First-principles data

Compound & Symmetry & System & lab value & Method & Remark & Result \\
\hline
ZrNbSb & I4/mmm & +1% biaxial strain in the (100) plane & - & PET-MAD-S 1.6 (machine-learned potential) & without LO-TO splitting & highest-frequency Γ mode without LO–TO splitting 219 1/cm \\
Na3Sr3P2Sb & P-62m & - & - & PET-OMAD-S (machine-learned potential) & - & B0 35 GPa \\
ordered In₀.₆Al₀.₄P₀.₆As₀.₄ & R3m & at p = 1.5 GPa & - & DFT-HSE06 & - & calculated Eg (direct) 1.552 eV \\
O₂S & P2₁ & - & - & r²SCAN+D3(BJ) & - & min. optical phonon freq. at Γ (imag. as negative) 58.43 1/cm \\
scandium oxide Sc₂O₃ & P6₃/mmc & lattice fixed to that of In₂O₃ & unstrained Sc2O3 (Ia-3): band gap = 6.3 eV & DFT-HSE06 & - & calculated Eg (direct) 4.734 eV \\
MgCd3Te4 & I-42m & - & - & AM05 & - & E_f -0.46 eV atom⁻¹ \\
ordered Mg₀.₅Zn₀.₅S₀.₇₅Te₀.₂₅ & P3m1 & - & - & MACE-MPA-0 (machine-learned potential) & - & min. optical phonon freq. at Γ (imag. as negative) 30.09 1/cm \\
SrPt₅ intermetallic & P6/mmm & -2.4% isotropic strain within the (10-10) plane & unstrained SrPt5 (P6/mmm): volume = 18.35 Å³/atom (diffraction) & DFT-PBEsol & - & V/N 17.9 A^3/atom \\
rubidium potassium iridium oxide Rb₂KIrO₆ & Fm-3m & - & - & vdW-DF-cx & - & V/N 17.3 A^3/atom \\
CaScPt₂Zn intermetallic & I-4m2 & - & - & DFT-r2SCAN & - & E_f -0.98 eV atom⁻¹ \\
niobium fluoride NbF₄ & I4/mmm & - & - & rVV10 & doubtful: it relaxed to a cell whose proportions differ from the given one's by over 8% & V/N 13.4 A^3/atom \\
gold copper aluminum oxide AuCuAl₂O₄ & P-6m2 & at p = 4 GPa & - & PET-OMAD-S (machine-learned potential) & without LO-TO splitting & highest-frequency Γ mode without LO–TO splitting 782 1/cm \\
chalcopyrite GeP₂Zn & - & - & smallest direct gap = 2.37 eV (chalcopyrite, 298 K) & r²SCAN+D3(BJ) & - & calculated Eg (direct) 1.593 eV \\
potassium lutetium oxide KLuO₂ & P6₃/mmc & - & - & DFT-HSE06 & - & unit-cell parameter a 3.383 Å; c-axis lattice parameter 12.41 Å; mass density 6.646 g cm⁻³; average nearest-neighbor distance ⟨dNN⟩ 2.388 Å; shortest Lu–neighbor distance in the first coordination shell 2.261 Å; longest Lu–neighbour distance in the first coordination sphere 2.261 Å \\
TaCu₃Zn₂ intermetallic & P4/mmm & - & - & DFT-r2SCAN & - & phonon resistivity ρph perpendicular to c at T = 300 K 8.128 μΩ-cm; phonon-induced electrical resistivity in the c direction at 300 K 17.75 μΩ-cm; total EPC strength λ 0.357; average distance an electron travels between collisions at 300 K 10.17 nm \\
S₇SeSn₃Zr & P3m1 & [11-20], [1-100] shear strain component = +1.12% & - & HSE06+D3(BJ) & - & calculated Eg (direct) 1.770 eV; strain energy Es 0.469 meV/atom; stress in shear 0.609 GPa \\